DFT results

alpha-PbO (P4/nmm); HSE06; theoretical band gap: 2.41 eV; vs expt.: band gap = 1.9 eV (tetragonal alpha-PbO, optical measurement)
trigonal BaInAlF6 (P312); r²SCAN; theoretical band gap: 4.25 eV
baddeleyite-type ScOF; PBEsol; theoretical band gap: 4.55 eV
monoclinic CuOF (C2/m); HSE12s; theoretical band gap: 0.00 eV
cubic Cu7Cd (Fm-3m), -0.75% uniaxial strain along [001]; PBEsol; theoretical band gap: 0.00 eV
orthorhombic HfCrNi6 (Pmm2); PBEsol; theoretical band gap: 0.00 eV
Pb2Sn2HgS5 (Cm), Cm order with 38% unlike pairs; PBEsol; theoretical band gap: 0.38 eV
tetragonal YSe2 (P42/mnm); BLYP; theoretical band gap: 0.00 eV
triclinic C20H10I8O4 (P-1); HSE06+D3(BJ); theoretical band gap: 2.79 eV
rhombohedral La2CdPtO6 (R-3); SCAN; theoretical band gap: 2.32 eV
cubic TaNb3B4 (Pm-3m), +1.6% uniaxial strain along [110]; HSE06; theoretical band gap: 0.00 eV
cubic LaMn7O12; HSE06; theoretical band gap: 0.00 eV
trigonal InAlPAs (P3m1); rSCAN; theoretical band gap: 1.66 eV
1T-PtSe2, +5.4% shear strain between [1-100] and [11-20]; HSE06+D3(BJ); theoretical band gap: 0.00 eV; vs expt.: PtSe2 (1T, P-3m1): band gap = 0.62 eV (film, bilayer, scanning tunneling spectroscopy)
cubic CoPSe (P213); CAM-B3LYP; theoretical band gap: 4.32 eV
trigonal Fe6SiC2F6 (P-31m); LDA; theoretical band gap: 0.00 eV